Q: What does r²SCAN give for ZnCdTe₂ (space group No. 115) (uniaxial strain ∥ [110]: -1.5%)?
A: The lattice constant a is 4.443 Å, the lattice constant c is 12.84 Å, the density is 5.676 g/cm³, the mean distance to the nearest neighbour is 2.722 Å, the shortest distance from Cd to its first shell of neighbours is 2.815 Å and the longest distance from Cd to its first shell of neighbours is 2.820 Å.

Q: What does HSE06 give for KNCO (space group No. 160) (remark: without LO-TO splitting)?
A: The highest zone-center phonon is 2269 cm⁻¹.

Task: estimate the GGA-PBEsol result for copper indium diselenide (space group No. 12).
Answer: density of states within about 0.4 eV of the Fermi level 0.344 states/eV per atom, shear modulus (Hill average) 23.61 GPa, Young's modulus (Hill average) 63.71 GPa, highest zone-centre vibration of the computed cell 260.2 cm⁻¹, Poisson's ratio (Hill average) 0.349 and longitudinal speed of sound in a polycrystal 3.842 km/s
As measured, CuInSe2 (I-42d) has a shear modulus of 21.81 GPa (polycrystal, 295 K, from pulse-echo speeds of sound) and a Poisson's ratio of 0.35 (polycrystal, 295 K, from pulse-echo speeds of sound). As measured, CuInSe2 (chalcopyrite, I-42d) has a Young's modulus of 68.8 GPa (ultrasound). As measured, CuInSe2 (diamond-like, I-42d) has a longitudinal speed of sound of 3.77 km/s (literature experiment).

Q: What does GGA-PBEsol give for Co₂FeSi (space group No. 131)?
A: The formation energy is -0.35 eV per atom.
When Co2FeSi (Fm-3m) is measured, the formation enthalpy is -154 kJ/mol (powder, 298 K, high-temperature direct synthesis calorimetry).

Task: estimate the PBEsol+DMFT result for triniobium aluminide (space group No. 123) ([110], [001] shear strain component = +3%).
Answer: largest lasting moment of a d shell in the paramagnet 0.077 μB, largest instantaneous moment of a d shell 1.753 μB and mass enhancement of the quasiparticles 1.102

Q: What does rVV10 give for SiS2 (space group P42/nmc) (on the lattice of GeS2) (remark: doubtful: a control may not isolate what it is meant to, or may not be quite as described)?
A: The bulk modulus is 26 GPa.

Q: What does MS0 give for Hf₆AlGaP (space group No. 174) (remark: doubtful: it includes the strain energy of another functional's geometry)?
A: The formation energy is -0.59 eV per atom.

Q: What does GGA-PBEsol give for LiCu₇O₄ (space group No. 12) (remark: doubtful)?
A: The hole mass (harmonic mean over directions) is 0.412 m_e.